DFT results

Within PBEsol, Cu2PbGeCl6 in No. 148 (remark: without LO-TO splitting) is found to have a highest-frequency Γ mode without LO–TO splitting of 274 cm^-1. Within PBEsol, AgZn2GaSe4 in No. 121 ([110] axis strained uniaxially by +1.2%) (remark: without LO-TO splitting) is found to have a highest-frequency Γ mode without LO–TO splitting of 245 cm^-1. CsKSe in No. 131 was studied in PET-OMat-S (machine-learned potential), where its compression modulus equals 14 GPa. When LaCuS2 (monoclinic, P21/c) is measured, the density is 5.3 g/cm³ (single crystal, X-ray density). LaCuS2 in Pmma was studied in r2SCAN, where its unit-cell parameter a equals 5.844 Å, its b-axis lattice constant equals 5.806 Å, its lattice constant c equals 5.858 Å, its density ρ equals 4.454 g/cm^3 and its mean distance to the closest neighbouring atom equals 2.532 Å. Within LDA, GeSi5 in No. 156 (under biaxial strain of -1.5% in the (0001) plane) is found to have a calculated Eg of 0.27 eV. Within r2SCAN, HgInAsSe in R3m is found to have a ΔEf of -0.34 eV per atom. TaNb2N in No. 65 (keeping the TaCr2N lattice) was studied in PBEsol (remark: without LO-TO splitting), where its highest-frequency Γ mode without LO–TO splitting equals 845 cm^-1. YScIn2N4 in C2/m (+2.4% biaxial strain in the (001) plane) was studied in DD-PBE0, where its calculated Eg equals 2.36 eV. La2TeH4 in No. 166 was studied in AM05, where its conduction-band effective mass equals 0.70 m_e. NaYSSe in No. 160 was studied in PBEsol, where its compression modulus equals 45 GPa. In experiments on SiP (Cmc21) at ambient pressure, the band gap is 1.71 eV. Within HSE06+D3(BJ), silicon phosphide in No. 160 (at a pressure of 4 GPa) (remark: doubtful: the gap is so narrow that the bands may be crossed or inverted) is found to have a calculated lowest direct bandgap of 2.489 eV. AgCd2GaO4 in No. 121 was studied in HSE06 (remark: doubtful), where its calculated Eg equals 1.12 eV.